Calculated properties

When YMn2GeSi [I4mm] is calculated with SCAN+rVV10, the magnetic moment per atom is 0.86 μB per atom.
We ran WC on ordered K0.5Na0.5LiSe [P4mm] and found that its electron effective mass m* is 0.25 m0.
We ran DFT-PBEsol on MgSiO3 [R3c] and found that its average volume per atom is 8.4 A^3/atom. Experimentally, MgSiO3 (Pbca) has a volume of 10.40 Å³/atom (diffraction).
We ran HISS on Mn3Ge [Fm-3m] and found that its DOS near E_F (about ±0.2 eV) is 0.495 states/eV per atom, its electron spin polarization in an energy window around E_F is -61.75 % and its maximum atom-resolved spin moment is 4.369 μ_B. As measured, Mn3Ge (D0_19, P63/mmc) has an ordered moment of 2.4 μB (for Mn, 77 K, composition Mn3.4Ge).
We ran DFT-HSE06 on L21 Co2FeGe (+1.6% uniaxial deformation along [111], cell otherwise fixed) (remark: without LO-TO splitting) and found that its maximum zone-center phonon frequency (no LO-TO splitting) is 247 cm^-1.
When ilmenite-type ZnGeO3 [R-3] ((11-20)-plane biaxial strain: +3%, cell clamped out of plane) is calculated with r2SCAN+D3(BJ), the mean clamped-ion dielectric constant is 4.124 and the isotropically averaged refractive index n(λ → ∞) is 2.031.
When ordered In0.8Ga0.2As0.6Sb0.4 [R3m] (under 3 GPa) is calculated with DFT-PBEsol, the wavenumber of the lowest-lying optical phonon at the Brillouin zone centre (negative if imaginary) is 23.01 cm^-1.
We ran mBEEF on B2 PdMn [Pm-3m] (biaxially strained by +2% in the (110) plane) (remark: not the ground state) and found that its calculated band-gap energy is 0.00 eV. In the lab, unstrained PdMn (P4/mmm) shows a band gap of 0 eV (metallic, no gap).
When PtCoNbSi2 [I-4m2] is calculated with DFT-HSE06, the bulk modulus B_0 is 225 GPa.
We ran DFT-r2SCAN on W5Ti3 [C2] and found that its DOS near E_F (about ±0.2 eV) is 0.922 states/eV per atom.
We ran DFT-HSE06 on Ga2InN2As [P3m1] and found that its average volume per atom is 16.2 A^3/atom.
We ran DFT-PBEsol on HfSnSi2O8 [Cmm2] and found that its volumetric mass density is 6.681 g/cm³, its mean nearest-neighbor separation is 1.835 Å, its lattice constant a is 6.313 Å, its lattice parameter b is 6.368 Å, its cell parameter along the c axis is 5.952 Å and its mean bond length between the Hf site and its 6 nearest neighbours is 2.047 Å.
We ran DFT-r2SCAN on InGaAlAs3 [C2221] and found that its wavenumber of the lowest-lying optical phonon at the Brillouin zone centre (negative if imaginary) is 60.51 cm^-1, its direction-averaged lattice contribution to the thermal conductivity at room temperature is 18.64 W/m-K and its isotropic average of the lattice thermal conductivity tensor at room temperature in the absence of isotopic disorder is 18.73 W/m-K.
When MoTi3N4 [P-6m2] is calculated with PET-OMAD-S (machine-learned potential), the bulk modulus B_0 is 277 GPa.
When ordered AlP0.6As0.4 [Imm2] (under 4 GPa) is calculated with PET-OMAD-S (machine-learned potential), the direction-averaged lattice contribution to the thermal conductivity at room temperature is 31.54 W/m-K and the isotropic average of the lattice thermal conductivity tensor at room temperature in the absence of isotopic disorder is 31.54 W/m-K.
We ran DFT-HSE06 on Cr3Si-type PtTi3 and found that its calculated band-gap energy is 0.00 eV. In experiments on PtTi3 (Pm-3n), the band gap is 0 eV (A15, a metal, no gap).